Simulation summary

Task: estimate the GGA-PBE result for a two-dimensional structure of LiBiCl4 (isotropic in-plane strain of +1.5%).
Answer: electron affinity 4.73 eV

Task: estimate the MACE-MPA-0+D3(BJ) (machine-learned potential) result for alpha-quartz germania.
Answer: volume 13.8 A^3/atom
Measurements on GeO2 (P3221) find a volume of 13.53 Å³/atom (diffraction).

Task: estimate the r²SCAN result for Ag3Zn3Ge2 (space group Pmm2) (+2.4% biaxial strain in the (001) plane).
Answer: cell parameter a 4.713 Å, lattice parameter b 5.928 Å, c 4.800 Å, crystallographic density D_x 8.234 g/cm³, average nearest-neighbor distance 2.762 Å and shortest Zn nearest-neighbour distance 2.741 Å

Q: What does GGA-PBEsol give for ordered Sn0.2Si0.8C (space group R3m) (uniaxially strained by -1.5% along [11-20])?
A: The theoretical minimum direct energy gap is 2.477 eV.